PW91 run on TlSe-type TlInTe2 [I4/mcm], (101) surface, 5.4 Å film finished: E_vac − E_CBM = 3.84 eV
HSE06 run on SiGe [R-3m] finished: calculated lowest direct band-gap energy E_dir = 1.498 eV
HSE06@PBE run on Sb₄Se₃Te₃ [Pm], sheet, 2 layers (remark: doubtful) finished: valence band maximum below the vacuum level = 5.42 eV
PBEsol run on SiSn [F-43m], neutral Li at an interstitial site (Liᵢ), 32-atom cell, Si-rich finished: defect formation energy = 0.04 eV
PBEsol run on alpha-Ti [P63/mmc] finished: density of states N(E) averaged over approximately EF ± 0.4 eV = 1.270 states/eV per atom
PBE+D3(BJ) run on CdTeMoO₆ [P-42₁m], sheet, 2 layers finished: valence band maximum below the vacuum level = 8.03 eV
r2SCAN run on gamma-CuTi-type TiAg(100) slab, 7.2 Å film (remark: doubtful: it includes the strain energy of another functional's geometry) finished: surface energy = 1.79 J/m²
HSE06 run on GaAlAs2 [P3m1] finished: calculated VBM–CBM gap = 1.55 eV
PBE run on InGa5As6 [Cm], (010) surface, 12.4 Å film finished: E_vac − E_CBM = 4.14 eV
LDA run on InAl2GaAs3Sb [Cm], (010) surface, 6.2 Å film finished: valence band maximum below the vacuum level = 5.19 eV
PBEsol run on NiCuAl, (110) film, about 12 Å thick finished: density of states N(E) averaged over approximately EF ± 0.2 eV = 0.449 states/eV per atom
LDA run on PtCoAl(100) slab [I4mm], 6.9 Å film finished: total magnetic moment per atom = 0.39 Bohr magnetons per atom
LDA run on ZrTiSi₄ [Pmmn] finished: E_f = -0.71 eV atom⁻¹
PBEsol run on MgGeCS [Pmm2] finished: electron effective mass = 0.37 m₀
PBE+D3(BJ) run on WMoSe₄ [Pmma], sheet, 4 layers finished: E_vac − E_CBM = 3.98 eV
PBE run on Sc3CoC4 [Immm], (010) surface, 6.4 Å film finished: work function φ = 4.05 eV
PET-MAD-S 1.6 (machine-learned potential) run on WMo₂S₆, neutral missing W atom (v_W) in a sheet, 36-atom cell, from the pure elements finished: defect formation energy = 6.01 eV
PBEsol run on WSeTe, neutral missing Te atom (v_Te) in a sheet, 36-atom cell, from the pure elements finished: defect formation energy = 2.14 eV
LDA run on α-SnSe [Pnma], sheet, 3 layers finished: valence band maximum below the vacuum level = 4.60 eV [lab value: SnSe (orthorhombic (GeS-type, Pnma)): ionisation energy = 4.92 eV ((100) face, XPS secondary cut-off)]
LDA run on VMoPt₄(100) slab [C2/m], 16.8 Å film finished: calculated VBM–CBM gap = 0.00 eV
r2SCAN run on TaNbWCo₉ [R3m] finished: calculated VBM–CBM gap = 0.00 eV
MS2 run on InGa2As3 [Imm2], (010) surface, 18.3 Å film (remark: doubtful: it includes the strain energy of another functional's geometry) finished: surface energy = 0.67 J/m²
rev-vdW-DF2 run on KSnAs [P6₃mc] finished: volume per atom = 32.4 Å³/atom [lab value: volume = 31.21 Å³/atom (diffraction)]
r2SCAN run on gamma-MoC [P-6m2] (remark: doubtful: it includes the strain energy of another functional's geometry) finished: E_f = -0.22 eV atom⁻¹ [lab value: formation enthalpy = -8.4 kJ/mol (simple hexagonal, 298 K)]